At the rVV10 level, orthorhombic C4H10N2O4 (#56) ((010) in-plane biaxial strain of +1%) shows a volume of 8.6 Å³ per atom. As measured, unstrained C4H10N2O4 (Pccn) has a volume of 8.60 Å³/atom (293 K, diffraction).
According to DFT-r2SCAN, V2MoSn (Ama2) (+1.5% biaxial strain in the (010) plane) has a volume of 15.8 Å³ per atom.
At the PET-OMat-S (machine-learned potential) level, monoclinic Bi3SbV4O16 (#3) ((100) in-plane biaxial strain of -1.6%) shows a volume of 13.5 Å³ per atom.
According to BEEF-vdW, tetragonal Zr2LaMg3 (#123) has a volume of 24.7 Å³ per atom.
According to DFT-PBEsol, MgGa2Se4 (R3m) has a volume of 22.6 Å³ per atom.
According to DFT-PBEsol, PtCo3 (Pm-3m) (-0.8% biaxial strain in the (110) plane) has a volume of 11.6 Å³ per atom.
At the DFT (LDA) level, orthorhombic CsCNS (#57) shows a volume of 23.4 Å³ per atom. In experiments on CsCNS (Pnma), the volume is 26.31 Å³/atom (diffraction).
At the DFT-r2SCAN level, η-manganese(II) nitride (AFM stacking of FM (100) layers) shows a volume of 10.6 Å³ per atom.
According to DFT-PBEsol, hexagonal GaNiTa (#189) ((0001) in-plane biaxial strain of -2%) has a volume of 13.7 Å³ per atom.
According to r2SCAN+D3(BJ), monoclinic ordered BiSe1.75S0.25 (#8) has a volume of 27.4 Å³ per atom.
According to MACE-MPA-0 (machine-learned potential), monoclinic In3Sc6Cd2Mg (#12) has a volume of 22.6 Å³ per atom.
According to DFT-PBEsol, B20 manganese monosilicide (ε_[001] = +1%, uniaxial) has a volume of 11.3 Å³ per atom. Experimentally, unstrained MnSi (P213) has a volume of 11.82 Å³/atom (diffraction).
According to PET-MAD-S 1.6 (machine-learned potential), TaP (Cmcm) has a volume of 15.0 Å³ per atom.
According to HSE06+D3(BJ), triclinic C12H8N2Te4 (#2) (at 0.5 GPa) (remark: doubtful: the cell isn't fully relaxed) has a volume of 12.2 Å³ per atom.
According to MACE-MPA-0 (machine-learned potential), CuAl2-type In2Ag (ε_[110] = +1.5%, uniaxial) has a volume of 23.4 Å³ per atom. Experiment gives unstrained In2Ag (I4/mcm) a volume of 22.17 Å³/atom (diffraction).
At the PET-OMAD-S+D3(BJ) (machine-learned potential) level, trigonal GaIn5Sb6 (#156) (at 2 GPa) shows a volume of 31.1 Å³ per atom.
At the DFT-PBEsol level, MgCu2-type Ni2Sc (ε_[001] = +2%, uniaxial) shows a volume of 13.3 Å³ per atom. Experiment gives unstrained Ni2Sc (Fd-3m) a volume of 13.84 Å³/atom (diffraction).
According to vdW-DF2, tetragonal InMnRh2 (#123) has a volume of 16.8 Å³ per atom.
At the DFT-r2SCAN level, D022 Pd3Nb ((001) in-plane biaxial strain of -2.4%) shows a volume of 15.0 Å³ per atom. Experimentally, unstrained Pd3Nb (I4/mmm) has a volume of 15.01 Å³/atom (diffraction).
According to MACE-MPA-0 (machine-learned potential), Y2O (I41/amd) has a volume of 20.1 Å³ per atom.
According to HSE03, rhombohedral Mo3Hf2 (#166) has a volume of 17.6 Å³ per atom.
According to DFT-r2SCAN, Lu2Re2C3 (C2/m) has a volume of 13.8 Å³ per atom.
According to r2SCAN+rVV10, monoclinic CBr4 (C2/c) (at 2 GPa) has a volume of 25.5 Å³ per atom. As measured, CBr4 (C2/c) at ambient pressure has a volume of 31.88 Å³/atom (diffraction).
At the MACE-MPA-0+D3(BJ) (machine-learned potential) level, monoclinic BiAuO2 (#11) shows a volume of 17.4 Å³ per atom.
According to DFT-PBEsol, Co7Au (Fm-3m) has a volume of 11.3 Å³ per atom.
According to DFT-r2SCAN, cubic Ag7PrO12 (#204) (ε_[110] = +2.25%, uniaxial) has a volume of 12.2 Å³ per atom.
According to DFT-PBEsol, cubic Rb3SbBr6 (#225) has a volume of 41.8 Å³ per atom.
According to DFT-PBEsol, rhombohedral SnGe12Si (#160) has a volume of 23.4 Å³ per atom.
According to MACE-MPA-0 (machine-learned potential), orthorhombic Co5Fe3 (#47) has a volume of 11.5 Å³ per atom.
At the MACE-MPA-0 (machine-learned potential) level, monoclinic Zn3Ni2Hf2 (#12) shows a volume of 15.2 Å³ per atom.
At the DFT (LDA) level, hexagonal BaSb (#187) shows a volume of 40.4 Å³ per atom.
At the SOGGA level, FeSeO (P21/c) (at 15 GPa) shows a volume of 10.8 Å³ per atom.